Simulation summary

Within HSE06 hybrid DFT, the neutral bismuth vacancy in LiSc2BiO6 (space group R3, rhombohedral) (40-atom simulation cell, with respect to the elemental phases) is found to have an E_form of 9.43 eV.
the (100) ZrIn2Al surface (space group I4/mmm, tetragonal) (6.2 Å slab) was studied in DFT-LDA (remark: doubtful: it includes the strain energy of another functional's geometry), where its surface energy σ equals 1.58 J m-2.
the (110) Ag2BiSbSe4 surface (space group Imma, orthorhombic) (11.4 Å slab) was studied in HSE06 hybrid DFT, where its calculated band-gap energy equals 1.29 eV.
Within PET-OMat-S (machine-learned potential), the (311) alpha′-Ag3In surface (7.5 Å slab) is found to have a surface energy σ of 0.73 J m-2.
the (100) ScZrIn surface (space group I4mm, tetragonal) (4.9 Å slab) was studied in DFT-LDA (remark: doubtful: it includes the strain energy of another functional's geometry), where its surface energy σ equals 1.77 J m-2.
Within HSE06 hybrid DFT, the (10-10) CaZnO2 surface (space group P3121, trigonal) (6.3 Å slab) is found to have a mean distance to the closest neighbouring atom of 1.954 Å, a z_max − z_min of the slab's atomic positions of 4.924 Å and a shortest interatomic distance d_min of 1.815 Å.
Within DFT-LDA, CsRbBr2F2 (space group Cmcm, orthorhombic) is found to have a shear modulus (VRH average) of 10.57 GPa, a polycrystalline Young's modulus (Hill) of 28.31 GPa, a highest zone-center phonon frequency of the computed cell of 309.4 cm^-1, a Voigt-Reuss-Hill Poisson ratio ν_VRH of 0.339, a polycrystalline longitudinal elastic wave velocity vl of 3.136 km/s and an aggregate shear-wave velocity VS of 1.550 km/s.
Within DFT (PBEsol), the (11-20) surface of CaZnSi (space group P63/mmc) (10.4 Å film) is found to have a surface energy σ of 1.28 J m-2.
An aluminum atom occupying a germanium lattice site (site 2 of 3) in ScGe2 (space group C2/c, monoclinic) (substitution level 1/32) was studied in DFT-LDA (remark: doubtful: it includes the strain energy of another functional's geometry), where its energy of substitution equals 0.10 eV.
The (100) surface of YRh2B2C (space group I4/mmm) (3.7 Å film) was studied in DFT-LDA, where its calculated band-gap energy equals 0.00 eV.
Within HSE06 hybrid DFT, the (11-20) surface of SrCaNF (space group R3m) (9.0 Å film) is found to have a mean distance to the closest neighbouring atom of 2.359 Å, a z_max − z_min of the slab's atomic positions of 7.489 Å and a shortest interatomic distance d_min of 2.280 Å.
Within AM05, the neutral rubidium vacancy in RbGaPH (space group P3m1, trigonal) (36-atom simulation cell, with respect to the elemental phases) (remark: doubtful: it includes the strain energy of another functional's geometry) is found to have an E_form of 2.22 eV.
P substituting for O in AgBO2 (space group I-42d) (1 in 16) was studied in r2SCAN meta-GGA, where its average distance from the impurity site to the 2 nearest atoms equals 2.229 Å and its per-atom volume change ΔV/V0 equals 7.223 %.
Within PET-MAD-S 1.6 (machine-learned potential), a beryllium atom occupying a magnesium lattice site in MgHg2Zn2Se5 (space group I-4m2, tetragonal) (substitution level 1/5) is found to have an energy of substitution of 1.10 eV.
The (11-20) surface of Zr3NbN4 (space group R-3m) (4.8 Å film) was studied in HSE06 hybrid DFT, where its density of states N(E) averaged over approximately EF ± 0.2 eV equals 0.538 states/eV per atom.
A palladium atom occupying a tantalum lattice site in orthorhombic LaTaO4 (12.5% Pd-doped) was studied in SOGGA (remark: doubtful: the cells may be in different spin or electronic states, so their differences needn't come from the stated change), where its largest on-site spin moment equals 0.427 μB.
the (100) CdGeO3 perovskite surface (10.6 Å slab) was studied in DFT-LDA (remark: doubtful: it includes the strain energy of another functional's geometry), where its surface energy σ equals 1.34 J m-2.
Within DFT (PBEsol), NiSbS (space group P213) is found to have an enthalpy of formation of -0.41 eV/atom.
the (010) InAl3Sb4 surface (space group Cm, monoclinic) (8.9 Å slab) was studied in HSE12, where its calculated minimum direct energy gap equals 1.958 eV.
In4AlGaF12 (space group C2/m) was studied in HSE06 hybrid DFT, where its calculated band-gap energy equals 0.30 eV.
the (110) ScInMnSe3 surface (space group Cmcm, orthorhombic) (7.4 Å slab) was studied in DFT (PBEsol) (remark: not the ground state), where its mean distance to the closest neighbouring atom equals 2.528 Å, its z_max − z_min of the slab's atomic positions equals 6.788 Å and its shortest interatomic distance d_min equals 2.367 Å.
Within r2SCAN+rVV10, Ni3Pt (space group P63/mmc) is found to have a net magnetic moment μ of 0.70 μ_B/atom. As measured, Ni0.75Pt0.25 (alloy) has a saturation moment per atom of 0.44 μB.
monoclinic GdNbO4 was studied in HSE06 hybrid DFT, where its calculated largest energy gap near the Fermi level equals 5.045 eV, its calculated energy of the lowest unoccupied state relative to the highest occupied state equals 5.045 eV and its largest on-site spin moment equals 6.940 μB. Measurements on it find a band gap of 4.93 eV (monoclinic fergusonite, powder, UV-vis diffuse reflectance).
A gold atom occupying a cobalt lattice site (next to 10 Co and 2 Cu) in Co6Cu (space group C2/m, monoclinic) (substitution level 1/30) was studied in r2SCAN meta-GGA, where its density of states N(E) averaged over approximately EF ± 0.4 eV equals 0.764 states/eV per atom, its DOS spin polarization near EF equals -64.64 %, its net spin magnetic moment per cell equals 53.59 μB and its largest on-site spin moment equals 1.967 μB.
Within HSE06 hybrid DFT, the (010) surface of Cd4ZnS4Se (space group Imm2) (8.1 Å film) is found to have a calculated minimum direct energy gap of 2.468 eV.
Within HSEsol, the (100) AuZn5 surface (space group P21/m, monoclinic) (7.7 Å slab) is found to have a density of states N(E) averaged over approximately EF ± 0.2 eV of 0.307 states/eV per atom.
the (100) SrRu2GeAs surface (space group I4mm, tetragonal) (8.5 Å slab) was studied in r2SCAN meta-GGA, where its mean distance to the closest neighbouring atom equals 2.562 Å, its z_max − z_min of the slab's atomic positions equals 6.615 Å and its shortest interatomic distance d_min equals 2.367 Å.
Within r2SCAN meta-GGA, neutral palladium on the silicon site in PtPdSi (space group P4/nmm, tetragonal) (24-atom supercell) is found to have an average displacement of first-nearest-neighbor atoms away from the defect site of 0.145 Å and a largest displacement of a host atom of 0.371 Å.
In substituting for Sn (6-fold site) in YV6Sn6 (space group P6/mmm) (16.7% In) was studied in OFR2, where its density of states N(E) averaged over approximately EF ± 0.4 eV equals 0.691 states/eV per atom.
Within r2SCAN meta-GGA, OsFeP2 (space group Pmc21, orthorhombic) is found to have a density of states N(E) averaged over approximately EF ± 0.4 eV of 0.379 states/eV per atom, a shear modulus (VRH average) of 128.8 GPa, a polycrystalline Young's modulus (Hill) of 325.1 GPa, a Voigt-Reuss-Hill Poisson ratio ν_VRH of 0.262, a polycrystalline longitudinal elastic wave velocity vl of 6.228 km/s and an aggregate shear-wave velocity VS of 3.536 km/s.
A gallium atom occupying a chromium lattice site in L12 CrPt3 (substitution level 1/8) was studied in PBEsol+DMFT, where its largest screened d-shell local moment in the paramagnetic phase equals 3.564 μB and its max. d-shell μ_inst equals 3.797 μB.
Within HSE06 hybrid DFT, an antimony atom occupying a tellurium lattice site (site 3 of 3) in Pb4SeTe3 (space group R-3m, rhombohedral) (16.7% Sb-doped) is found to have a calculated largest energy gap near the Fermi level of 0.225 eV and a calculated energy of the lowest unoccupied state relative to the highest occupied state of 0.000 eV.